Calculated properties

Crystal, Symmetry, Case, experiment, Functional, Remark, Result
silicon(IV) oxide (SiO2), "P2_12_12_1, No. 19", (001) plane strained biaxially by -0.5%, "unstrained SiO2 (P42/mnm): optical gap 8.75 eV (single crystal, 290 K, optical absorption threshold)", HSE06, -, computed minimum direct energy gap 7.419 eV
As3B4Ga2Sb3, "P3m1, No. 156", -, -, HSE06, -, computed minimum direct energy gap 0.931 eV; hole effective mass (harmonic mean over directions) 0.218 m₀
Ta4Ir5P5, I-4, -, -, HSE06, -, computed minimum direct energy gap 1.749 eV
Hf3PtS7Se, "P3m1, No. 156", -, -, HSE06+D3(BJ), -, computed minimum direct energy gap 1.973 eV; hole effective mass (harmonic mean over directions) 0.901 m₀
AcBiCd2O6, "R3, No. 146", -, -, HSE06, -, computed minimum direct energy gap 2.420 eV; hole effective mass (harmonic mean over directions) 2.607 m₀
CsCuSe, Cmcm, -, -, PBEsol0, -, computed minimum direct energy gap 3.313 eV
Ba2O6SbTl, "Fm-3m, No. 225", (001) plane strained biaxially by -1.5%, -, HSE06, -, computed minimum direct energy gap 1.290 eV; strain energy Es 5.738 meV per atom; mean biaxial stress (tension positive) -4.052 GPa
C8H8BrNO2, "P2_1, No. 4", -, -, HSE06+D3(BJ), -, computed minimum direct energy gap 3.606 eV
In2K2S3Te, "C2, No. 5", (010) plane strained biaxially by +1%, -, HSE06, -, computed minimum direct energy gap 2.778 eV; strain energy Es 0.726 meV per atom; mean biaxial stress (tension positive) 0.386 GPa
AlInO7Zn4, "P6_3/mmc, No. 194", -, -, PBEsol, -, computed minimum direct energy gap 1.255 eV
ordered AlP0.4As0.6, "I-4m2, No. 119", -, -, HSE06, -, computed minimum direct energy gap 2.271 eV; median optical transition energy 5.554 eV
C10H18Br2N4S2Sn, "P-1, No. 2", -, -, HSE06+D3(BJ), doubtful: the cell's symmetry or starting geometry may have kept it from a lower structure, computed minimum direct energy gap 4.554 eV
Freon 13 (CClF3), "Cmc2_1, No. 36", -, -, BEEF-vdW, -, computed minimum direct energy gap 6.574 eV
C24H22N2O4, "P-1, No. 2", at a pressure of 1.5 GPa, -, TM, -, computed minimum direct energy gap 1.728 eV
Ag2S2Sr, "C2/c, No. 15", -, -, B1WC, -, computed minimum direct energy gap 1.822 eV
C22H14N2, P21/c, -, -, r2SCAN0, -, computed minimum direct energy gap 3.696 eV